First-principles data

scandium nickel silicide Sc3Ni4Si4 (#71) by PBEsol -> volume 13.9 Å³/atom
K3P7S19 (#1) by r2SCAN -> volume 25.5 Å³/atom
potassium iron fluoride K3FeF6 (#148) by r²SCAN+U -> volume 16.6 Å³/atom
europium platinum hydride EuPt5H4 (#65) by r2SCAN -> volume 12.5 Å³/atom
sodium lanthanum boride NaLaB8 (#65) by PBE -> volume 10.8 Å³/atom
Tl2HfCl2F4 (#139) by r²SCAN+rVV10 -> volume 20.7 Å³/atom
barium niobium oxide Ba3Nb4O12 (#99) by r2SCAN -> volume 14.0 Å³/atom
NaTmMg2Pb4 (I4/mmm) by r2SCAN -> volume 26.1 Å³/atom
intermetallic ZrTi4Zn2 (#139) by r2SCAN -> volume 17.2 Å³/atom
cesium rubidium calcium chloride Cs5Rb3Ca4Cl16 (#26) by r²SCAN+rVV10 -> volume 34.3 Å³/atom
CrVO4 (chromium vanadate) (#113) by PBE+U -> volume 10.1 Å³/atom [experiment: CrVO4 (Cmcm): volume 11.38 Å³/atom (diffraction)]
ScNiP (Pnma) by PBE -> volume 14.0 Å³/atom
HfSnF6 (Fm-3m) by r2SCAN -> volume 21.3 Å³/atom
Cr3VCl2F6 (#12) by r²SCAN+rVV10 -> volume 15.8 Å³/atom
nickel manganese fluoride Ni3Mn4F14 (#12) by r²SCAN+U -> volume 12.0 Å³/atom
BiGeTaO6 (P-421m) by r²SCAN+rVV10 -> volume 12.2 Å³/atom
palladium platinum selenide Pd6Pt2Se (#65) by PBE -> volume 16.1 Å³/atom
ThRhAsN (P4/nmm) by r2SCAN -> volume 18.0 Å³/atom
barium cerium fluoride BaCeF6 (#67) by r²SCAN+U -> volume 16.7 Å³/atom
Eu3S2F4 (#139) by r2SCAN -> volume 17.1 Å³/atom
intermetallic ScCo2Ga (#225) by r2SCAN -> volume 13.3 Å³/atom
LaTa2B2C (#139) by r2SCAN -> volume 15.2 Å³/atom
intermetallic Li3OsIr2 (#194) by r2SCAN -> volume 13.4 Å³/atom
yttrium rhodium germanide YRhGe (#62) by r2SCAN -> volume 18.7 Å³/atom